First-principles data

compound	space group	system	measured	method	remark	result
Si2CGe (11-20) surface	R3m	6.7 Å film	-	GGA-PBEsol	-	work function 4.55 eV
beta-PbO	Pbcm	nanosheet, 2 layers	-	PBE+D3(BJ)	-	mean distance to the nearest neighbour 2.245 Å; height between the outermost atoms 8.644 Å; mean spacing of the layers 5.917 Å
AlSb	-	film, in (110) orientation,, about 8 Å thick, with Bi for the outermost Sb	-	HSE06	-	theoretical band gap 0.00 eV
B1 NaH (110) surface	-	11.9 Å film	-	GGA-PBEsol	-	electron affinity 1.33 eV
Ge3Si	R3m	Al_{Si}, 1 in 7	-	GGA-PBEsol	doubtful	substitution energy 0.40 eV
NaCl-type NaBr (001) surface	-	11.9 Å film	NaBr (Fm-3m): electron affinity 0.4 eV (experimental parameter quoted from the review by Poole et al.)	LDA	-	electron affinity 2.58 eV
ScYSi2O7	C2	neutral Li_{i}, 33-atom cell, from the pure elements	-	r2SCAN+D3(BJ)	doubtful: it includes the strain energy of another functional's geometry	formation energy 1.37 eV
alpha-quartz GeO2 (0001) surface	-	5.8 Å film	-	r2SCAN+rVV10	-	ionization energy 8.54 eV
ZnSe	-	film, in (110) orientation,, about 10 Å thick	-	HSE06@PBE	-	theoretical band gap 2.85 eV
Fe3CoB2	Fmm2	-	-	GGA-PBE	-	theoretical band gap 0.00 eV
Ge5SiP6	Cm	-	-	PBE+D3(BJ)	doubtful: the gap is so narrow that the bands may be inverted	electron effective mass 0.28 electron masses
NiCu2	Fm-3m	Mn_{Ni}, 1 in 8	-	GGA-PBEsol	doubtful: the moment doesn't fit the electron count, so bands are partly filled on this k-mesh	net spin moment of the cell 3.836 μB; largest spin moment on one atom 3.576 μB
cassiterite (SnO2)	-	(001)-oriented surface, 8.1 Å film	SnO2 (P42/mnm): ionisation energy 8.6 eV	r²SCAN	-	ionization energy 6.79 eV
TiN	-	-	-	r²SCAN	-	density of states within about 0.2 eV of the Fermi level 0.409 states/eV per atom; mean Fermi velocity 7.273 10⁵ m/s
L12 Fe3Ga (111) surface	-	4.2 Å film	-	LDA	doubtful	work function 5.20 eV
TiHf2NbSi4	Pmmm	-	-	r²SCAN	-	density of states within about 0.4 eV of the Fermi level 0.470 states/eV per atom